DFT results

Q: What does GGA-PBE give for LaAlSi (I4_1md) (+2% (001) biaxial strain)?
A: The strain normal to the (001) plane is -1.057 %.

Q: What does DFT-LDA give for Mn2FePd3 (Cmmm) (remark: doubtful)?
A: The density of states within about 0.2 eV of the Fermi level is 1.525 states/eV per atom, the spin polarisation near the Fermi level is 36.69 % and the largest spin moment on one atom is 3.039 μB.

Q: What does PET-MAD-S 1.6 (machine-learned potential) give for NaBH4 (Cmcm)?
A: The volume is 9.8 Å³ per atom.

Q: What does GGA-PBEsol give for RuCo2NiSi8 (Cm) (under 4 GPa)?
A: The density of states within about 0.4 eV of the Fermi level is 0.342 states/eV per atom.

Task: estimate the GGA-PBE result for In4GaP4As (Cm) (+2% (001) biaxial strain).
Answer: hole mass (harmonic mean over directions) 0.090 m_e

Q: What does GGA-PBE give for a free-standing 2D crystal of SbNbC2 (+2.4% in-plane uniaxial strain perpendicular to the shortest lattice vector) (remark: doubtful)?
A: The electron affinity is 5.10 eV.

Task: estimate the PBE0 result for ZrHf2S4Se2 (P3m1) (-0.5% (0001) biaxial strain).
Answer: computed band gap 1.72 eV

In the lab, unstrained Mn2PtPd (alloy, P4/mmm) shows an ordered moment of 4.09 μB (for Mn, 296 K, neutron powder diffraction).
Q: What does GGA-PBE give for Mn2PtPd (Pmmm) (+3.6% uniaxial strain along [100])?
A: The largest spin moment on one atom is 3.829 μB.

Task: estimate the mBJ result for SnSi2O6 (C2) (on the lattice of Si2GeO6) (remark: doubtful).
Answer: hole mass (harmonic mean over directions) 2.946 m_e

Task: estimate the SevenNet-l3i5 (machine-learned potential) result for TlBiSe2 (R-3m).
Answer: volume 30.8 Å³ per atom

Q: What does MACE-MPA-0 (machine-learned potential) give for a free-standing 2D crystal of MoPtSe2Te2?
A: The energy of formation is -0.30 eV per atom.

Q: What does r²SCAN give for GaAl3Sb2As2 (Pm) (-1% uniaxial strain along [010])?
A: The longest distance from As to its first shell of neighbours is 2.497 Å and the mean transverse strain is 0.226 %.

Task: estimate the DFT-LDA result for B32 LiGa (remark: without LO-TO splitting).
Answer: top optical phonon 394 cm⁻¹

Q: What does MACE-MPA-0 (machine-learned potential) give for rock-salt CsF (+3% (001) biaxial strain)?
A: The energy relative to the unstrained cell is 5.837 meV/atom and the mean in-plane stress, positive in tension is 1.031 GPa.

Task: estimate the GGA-PBE result for cubic spinel Ge3N4 (ε_[110] = -1%, uniaxial).
Answer: mean electron mass 0.19 electron masses

Task: estimate the r²SCAN result for VCo2Pb (Fm-3m).
Answer: density of states within about 0.2 eV of the Fermi level 0.848 states/eV per atom, mean Fermi velocity 1.477 10⁵ m/s, spin polarisation near the Fermi level 99.29 % and largest spin moment on one atom 1.183 μB

Task: estimate the r²SCAN result for orthorhombic SiS2 (Ibam).
Answer: computed smallest direct gap 3.346 eV

When ThN (Fm-3m) is measured, the bulk modulus is 175 GPa (high-pressure X-ray diffraction).
Task: estimate the r²SCAN result for NaCl-type ThN.
Answer: bulk modulus 186 GPa

Q: What does PBE+D3(BJ) give for Zn2SeS (P-4m2) (ε_biax = +2% in the (001) plane, all other strains zero)?
A: The energy relative to the unstrained cell is 6.681 meV/atom and the mean in-plane stress, positive in tension is 2.806 GPa.

Q: What does optB88-vdW give for Ti2SiGe (P-6m2)?
A: The volume is 17.8 Å³ per atom.

Task: estimate the DFT-LDA result for Ag3NbO4 (C2/c) (remark: doubtful: it includes the strain energy of another functional's geometry).
Answer: energy of formation -1.27 eV per atom

Task: estimate the HSE06@PBE result for HfGeSi2O8 (P3m1) (at 4.5 GPa).
Answer: computed band gap 6.13 eV

Task: estimate the GGA-PBE result for NiMo3 (R-3m).
Answer: density 9.775 g/cm³, mean distance to the nearest neighbour 2.673 Å, lattice constant a 4.366 Å, lattice constant c 10.70 Å and mean distance from the Ni site to its 8 nearest neighbours 2.674 Å

Task: estimate the DFT-LDA result for MnAu (Pm-3m) (ε_[001] = +1%, uniaxial).
Answer: volume 15.0 Å³ per atom